crystal; symmetry; case; method; remark; result; lab value
As₂CuI₂Ir; P2₁/c, No. 14; -; LDA; -; volume 20.7 Å³ per atom; -
zinc-blende aluminium phosphide; -; -; GW (G₀W₀@PBE); -; calculated band gap 2.42 eV; band gap 2.45 eV (zincblende, 298 K, indirect)
AsBe₂Li₂Sb; P6̄m2, No. 187; -; PET-MAD-S 1.6 (machine-learned potential); -; "elastic constant C44 13.63 GPa; Poisson's ratio (Hill average) 0.246; longitudinal speed of sound in a polycrystal 4.915 km/s; transverse speed of sound in a polycrystal 2.851 km/s; elastic Debye temperature 361.2 K"; -
Mo₄S₃Se₄Te; Cm, No. 8; uniaxially strained by +3% along [100]; GFN1-xTB (tight binding); -; mean electron mass 0.94 electron masses; -
CuGa₂NaO₄; P6̄m2, No. 187; -; GGA-PBEsol; -; "density 5.173 g/cm³; mean distance to the nearest neighbour 1.956 Å; lattice constant a 2.999 Å; lattice constant c 11.95 Å; mean distance from the Na site to its 2 nearest neighbours 2.103 Å"; -
Li₂NaSb; Fm3̄m, No. 225; constrained to the Li₂NaBi lattice; GGA-PBEsol; without LO-TO splitting; top optical phonon 275 cm⁻¹; -
CuGaSi; P4/nmm, No. 129; ε_biax = -3% in the (001) plane; PET-MAD-S 1.6 (machine-learned potential); -; "energy relative to the unstrained cell 6.943 meV/atom; mean in-plane stress, positive in tension -2.383 GPa"; -
Al₂Ga₂NP₃; Pm, No. 6; -; PET-OMAD-S (machine-learned potential); -; volume 17.8 Å³ per atom; -
AlIn₂P₅Sb₂; Cm, No. 8; -; PET-OMat-S (machine-learned potential); doubtful; volume 26.1 Å³ per atom; -
C₅Nb₂Ta₂W; Imm2, No. 44; -; GGA-PBEsol; -; density of states within about 0.2 eV of the Fermi level 0.394 states/eV per atom; -
As₂Co₂TiZr; P4̄m2, No. 115; -; r²SCAN; -; static permittivity 27.8; -
strontium titanium oxide; P4mm, No. 99; -; AM05; -; volume 11.9 Å³ per atom; SrTiO3 (Pm-3m): volume 11.85 Å³/atom (diffraction)